{"compound": "monoclinic lanthanum dititanate", "method": "LDA", "calculated VBM–CBM gap [eV]": 2.81, "experiment": "optical gap 4.0 eV"}
{"compound": "marcasite-type iron diselenide", "space_group": "Pnnm, No. 58", "method": "r²SCAN0", "calculated VBM–CBM gap [eV]": 3.00, "experiment": "band gap 0.9 eV"}
{"compound": "fersmite (calcium metaniobate)", "method": "PBE", "calculated VBM–CBM gap [eV]": 3.78}
{"compound": "strontium dicarbide-I", "method": "LAK", "calculated VBM–CBM gap [eV]": 2.16}
{"compound": "NiO", "space_group": "Fm-3m", "method": "HSE06", "calculated VBM–CBM gap [eV]": 4.51, "experiment": "band gap 3.7 eV (rock salt)"}
{"compound": "chalcanthite (CuSO4·5H2O)", "method": "PBE0", "calculated VBM–CBM gap [eV]": 5.18}
{"compound": "KP3Si2", "space_group": "C2/c, No. 15", "method": "HSE06", "calculated VBM–CBM gap [eV]": 1.72}
{"compound": "cadmium germanium diphosphide chalcopyrite", "system": "using the r²SCAN-relaxed structure", "method": "QSGW", "calculated VBM–CBM gap [eV]": 1.83, "experiment": "band gap 1.8 eV (chalcopyrite, 298 K)"}
{"compound": "AsNb2Rb3Se11", "space_group": "Cc, No. 9", "system": "at the r2SCAN+rVV10 geometry", "method": "G0W0 from PBE", "calculated VBM–CBM gap [eV]": 2.15}
{"compound": "sulvanite Cu3NbSe4", "space_group": "P-43m", "system": "on the r2SCAN structure", "method": "PBE0", "calculated VBM–CBM gap [eV]": 2.90, "experiment": "band gap 2.14 eV (powder, optical absorption)"}
{"compound": "AgK2S4V", "space_group": "Fddd, No. 70", "method": "HSEsol", "calculated VBM–CBM gap [eV]": 2.31}
{"compound": "InRbS2", "space_group": "C2/c, No. 15", "method": "r²SCANh", "calculated VBM–CBM gap [eV]": 3.31}